{"compound": "Ti2Ni4SnGa", "space_group": "P4/mmm, No. 123", "method": "MS1", "density of states within about 0.2 eV of the Fermi level [states/eV per atom]": 0.830}
{"compound": "rock-salt YS", "experimental value": "shear modulus 48.9 GPa (from the elastic constants, on a single crystal), Young's modulus 125.5 GPa (single crystal, isotropic average of ultrasonic single-crystal elastic constants), C11 250 GPa, C12 20 GPa", "method": "HSE06", "density of states within about 0.2 eV of the Fermi level [states/eV per atom]": 0.406, "mean Fermi velocity [10⁵ m/s]": 9.703, "shear modulus (Hill average) [GPa]": 44.13, "Young's modulus (Hill average) [GPa]": 115.6, "elastic constant C11 [GPa]": 244.0, "elastic constant C12 [GPa]": 29.93}
{"compound": "ZnCl2", "system": "two-dimensional crystal, biaxially strained in plane by +1.5%", "method": "LDA", "lowest optical phonon at the zone centre (negative if imaginary) [cm⁻¹]": 131.1}
{"compound": "Fe2Co3Pt2Ni", "space_group": "Amm2, No. 38", "method": "PBEsol", "volume [Å³ per atom]": 12}